tetragonal ZrO2 | vdW-DF-cx | V/N: 11.2 Å^3/atom; vs expt.: volume 11.16 Å³/atom (diffraction)
Pb2ZrTiO6 (I4/m), -1.2% equibiaxial strain in (001) | PBEsol | V/N: 12.8 Å^3/atom
SrPbZr2O6 (Pmm2) | MACE-MPA-0 (machine-learned potential) | V/N: 15.1 Å^3/atom
GeSi2N4 (P21/m) | PET-OMat-S (machine-learned potential) | V/N: 11.3 Å^3/atom
GeSSe (P3m1), -2.4% biaxial strain in the (0001) plane | PBE+D3 | V/N: 21.1 Å^3/atom
MoRu3 (P-6m2), +1.5% uniaxial strain along [11-20] | PBE | V/N: 14.3 Å^3/atom
Mn3ZnTe4 (P-43m) | r2SCAN+rVV10 | V/N: 30.9 Å^3/atom
CoAg2Cu (P-6m2), +1% equibiaxial strain in (0001) | PBE | V/N: 15.0 Å^3/atom
Pt (Fm-3m) | GFN1-xTB (tight binding) | V/N: 17.3 Å^3/atom; vs expt.: volume 15.08 Å³/atom (diffraction)
trigonal Se (P3221), -2.4% biaxial strain in the (0001) plane | r2SCAN+rVV10 | V/N: 25.9 Å^3/atom; vs expt.: unstrained Se (P3221): volume 27.10 Å³/atom (diffraction)
Ta3Co8Al (C2/m) | EAM (force field) | V/N: 12.6 Å^3/atom
willemite-II Si3N4 (I-43d), +1.5% uniaxial strain along [111] | PET-OMat-S+D3(BJ) (machine-learned potential) | V/N: 9.7 Å^3/atom; vs expt.: unstrained Si3N4 (P63/m): volume 10.39 Å³/atom (150 K, diffraction)
L12 NiPt3 | EAM (force field) (remark: not the ground state) | V/N: 13.9 Å^3/atom
ZnB4In (Pmmm) | optB88-vdW | V/N: 10.7 Å^3/atom
tetragonal BiOI | SevenNet-l3i5+D3(BJ) (machine-learned potential) | V/N: 24.1 Å^3/atom; vs expt.: volume 24.34 Å³/atom (295 K, diffraction)
BaCaMg4P4 (P2/m), +3% equibiaxial strain in (100) | PBEsol | V/N: 23.9 Å^3/atom